First-principles data

1. TiPtGa in P63/mmc: HSE06 DOS near E_F (about ±0.2 eV) 0.394 states/eV per atom
2. alpha-NaS in P-62m: r2SCAN unit-cell parameter a 7.549 Å, unit-cell parameter c 5.356 Å, mass per unit volume 2.075 g/cm3, average nearest-neighbor distance ⟨d_NN⟩ 2.496 Å; vs expt.: a = 7.629, c = 5.394 Å (α, Na2O2 type, X-ray diffraction), density = 2.01 g/cm³ (α, Na2O2 type)
3. TaTiC in Pmmn: PET-MAD-S 1.6 (machine-learned potential) bulk modulus 194 GPa
4. Bi4Te3S3 in Pmn21: LDA orientationally averaged effective hole mass (harmonic average) 0.407 m_e, excess enthalpy over a mechanical mixture of Pnma Bi2S3 and Pnma Bi2Te3 52.23 meV atom⁻¹
5. Rb2AuCuTe2 in C2/m: SOGGA11 calculated band gap 1.82 eV
6. Mg2Zn3CdS2Se4 in P1, (100) biaxial strain, ε = -3%: PBEsol mean atomic volume 22.5 Å³ per atom
7. Ni2CuAl in Pmmm: PBEsol DOS near E_F (about ±0.2 eV) 0.349 states/eV per atom, mean Fermi speed 5.417 10⁵ m/s, polycrystalline shear modulus in the Voigt-Reuss-Hill approximation 71.92 GPa, E_Hill 190.9 GPa, ν_VRH 0.327, isotropic aggregate V_P 6.037 km/s
8. K2CoF2Br2 in C2/m, +2% biaxial strain in the (001) plane, other dimensions held: r2SCAN (remark: doubtful: two programs disagree under PBEsol) ΔE vs. the undeformed cell 3.459 meV atom⁻¹
9. CuAu-ordered CuAlS2, external pressure of 3 GPa: PET-MAD-S 1.6+D3(BJ) (machine-learned potential) mean atomic volume 17.5 Å³ per atom; vs expt.: CuAlS2 (I-42d) at ambient pressure: volume = 18.57 Å³/atom (diffraction)
10. Cd2TiSe2S2 in Fmm2: r2SCAN calculated minimum direct band gap 1.928 eV
11. ZnTe in R-3m: HSE06+D3(BJ) calculated band gap 1.70 eV; vs expt.: ZnTe (cubic, F-43m): band gap = 2.25 eV (300 K)
12. Ga2B2As2PSb in P2: optPBE-vdW mean atomic volume 19.3 Å³ per atom
13. Ta2HfW5 in P-4m2: PBEsol bulk modulus 256 GPa
14. MgHf2C in R3m: PET-MAD-S 1.6 (machine-learned potential) lowest zone-centre optic mode frequency (negative when imaginary) 105.5 1/cm
15. WCrO4 in Immm: PET-OMat-S (machine-learned potential) (remark: doubtful: it relaxed to a cell whose proportions differ from the given one's by over 8%) mean atomic volume 11.3 Å³ per atom
16. ZrHfPt in P4/nmm, keeping the ZrTiPt lattice: PET-OMat-S (machine-learned potential) lowest zone-centre optic mode frequency (negative when imaginary) 81.22 1/cm